Sc₃RuPt₂ [P3̄m1], (101̄0)-oriented surface, film thickness 15.8 Å
functional: optB86b-vdW
remark: doubtful: it includes the strain energy of another functional's geometry
surface energy: 1.82 J/m2

Nb₂W₂Se₅Te₃ [P1]
functional: r2SCAN+D3(BJ)
lattice constant a: 3.462 Å
lattice constant b: 6.004 Å
lattice constant c: 13.77 Å

ordered Cd₀.₅Hg₀.₅Te [I4̄2d]
functional: r2SCAN+rVV10
theoretical widest gap near the Fermi level: 0.303 eV
theoretical gap between filled and empty levels: 0.303 eV

K2NiF4-type calcium orthosilicate
functional: r²SCAN
theoretical band gap: 4.88 eV

In₇GaTe₄Se₄ [Pm]
functional: HSE06+D3(BJ)
theoretical widest gap near the Fermi level: 0.763 eV
theoretical gap between filled and empty levels: 0.763 eV
shear modulus (Hill average): 17.26 GPa
Young's modulus (Hill average): 43.66 GPa
Poisson's ratio (Hill average): 0.265

fcc Fe [Fm-3m], Co substituting for Fe, 12.5% Co
functional: PBEsol+DMFT
largest lasting moment of a d shell in the paramagnet: 1.658 μB
largest instantaneous moment of a d shell: 2.350 μB

La₄Ti₃O₁₂ [R3̄], substitutional sulfur impurity at the oxygen site (4-fold site), sublattice concentration 1/24
functional: HSE06
theoretical widest gap near the Fermi level: 3.387 eV
theoretical gap between filled and empty levels: 3.387 eV
experiment: undoped La4Ti3O12 (R-3): band gap 3.9 eV (powder, diffuse reflectance)

Ni₆CuAgSnPb₁₁ [Pm]
functional: PBEsol
density of states within about 0.4 eV of the Fermi level: 0.508 states/eV per atom
energy of mixing from Ni6Cu2SnPb11 and Ni6Ag2SnPb11 in the Pm structure: 2.737 meV/atom

FePtCu₂ [I4̄m2], (100)-oriented surface, film thickness 3.7 Å
functional: r2SCAN+rVV10
work function: 4.75 eV

La2VPt3Si4 [P-4m2]
functional: PBEsol+DMFT
largest lasting moment of a d shell in the paramagnet: 1.569 μB
largest instantaneous moment of a d shell: 2.419 μB

SrAg₂GeSi [I4mm], substitutional arsenic impurity at the silicon site, sublattice concentration 1/5
functional: vdW-DF-cx
density of states within about 0.4 eV of the Fermi level: 0.296 states/eV per atom

Ir2O2F3 [C2/c]
functional: SevenNet-0 (machine-learned potential)
remark: without LO-TO splitting
highest zone-center phonon: 678 cm-1

ZrAsS [Immm], (100)-oriented surface, film thickness 7.2 Å
functional: r²SCAN
density of states within about 0.2 eV of the Fermi level: 0.240 states/eV per atom

Co₃Al₂B₂ [Cmmm], (100)-oriented surface, film thickness 4.4 Å
functional: PBEsol
density of states within about 0.2 eV of the Fermi level: 0.924 states/eV per atom
spin polarisation near the Fermi level: -21.40 %
largest spin moment on one atom: 1.166 μB

SrAl₂Ge₂O₈ [P3̄], (112̄0)-oriented surface, film thickness 8.0 Å
functional: r²SCAN
electron affinity: 3.70 eV

ZrMoO₄ [Cmmm]
functional: HISS
magnetic moment: 0.33 μB/atom

SrRh₂SiGe [I4mm], neutral rhodium monovacancy, 25-atom supercell, elemental reference states
functional: AM05
remark: doubtful: it includes the strain energy of another functional's geometry
formation energy: 2.47 eV

RbCaH3 [Pm-3m]
functional: PBEsol
bulk modulus: 26 GPa

AuCu₂Zn [Pmmm], (110)-oriented surface, film thickness 17.4 Å
functional: PBEsol
work function: 4.99 eV

MoReS₄ [C2/m]
functional: rev-vdW-DF2
formation energy: -0.77 eV/atom

CeSn [P6₃/mmc], (101̄0)-oriented surface, film thickness 15.1 Å
functional: PBEsol
theoretical band gap: 0.00 eV

ZrAg₄ [I4/m]
functional: HSE06
theoretical band gap: 0.00 eV

TaS₂ (tantalum disulphide) [Cm]
functional: rev-vdW-DF2
lattice constant a: 5.782 Å
lattice constant b: 3.339 Å
lattice constant c: 12.04 Å
density: 7.094 g/cm³
mean distance to the nearest neighbour: 2.474 Å
mean distance from S to its 3 nearest neighbours: 2.475 Å
experiment: TaS2 (hexagonal, P63/mmc): density 6.86 g/cm³

Sc2VC2 [C2/c], (110) surface, 9.1 Å film
functional: OFR2
density of states within about 0.2 eV of the Fermi level: 0.739 states/eV per atom

RuNi₄Al₅ [P4/m], neutral ruthenium-on-nickel antisite, supercell size: 30 atoms
functional: AM05
density of states within about 0.4 eV of the Fermi level: 0.439 states/eV per atom

Cu2Al2Se2TeS [P1]
functional: PET-OMat-S (machine-learned potential)
transverse speed of sound in a polycrystal: 2.445 km/s
elastic Debye temperature: 288.1 K

ordered Hg₀.₆Zn₀.₄Te [Imm2], (010)-oriented surface, film thickness 11.2 Å
functional: r2SCAN+D3(BJ)
electron affinity: 3.97 eV

Ni₂PtF₈, (001) film, about 8 Å thick, orientation given in the ordered crystal's axes, with hydrogen in place of the outermost fluorine
functional: EV93
largest spin moment on one atom: 1.751 μB

Sc₆FeZn₅ [C2/m], substitutional lutetium impurity at the scandium site (next to 1 Fe, 6 Sc and 7 Zn), sublattice concentration 1/12
functional: r²SCAN
density of states within about 0.4 eV of the Fermi level: 0.609 states/eV per atom

Ca₂NiCuSn₄ [Amm2], (010)-oriented surface, film thickness 10.9 Å
functional: HSE06
density of states within about 0.2 eV of the Fermi level: 0.338 states/eV per atom

MnAl₂ [Cmcm], substitutional thallium impurity at the aluminum site (next to 6 Al and 6 Mn), sublattice concentration 1/24
functional: r2SCAN+rVV10
remark: not the ground state; doubtful: it includes the strain energy of another functional's geometry
substitution energy: 2.08 eV

NbAu₄ [I4/m], (110)-oriented surface, film thickness 4.5 Å
functional: HSE06
theoretical band gap: 0.00 eV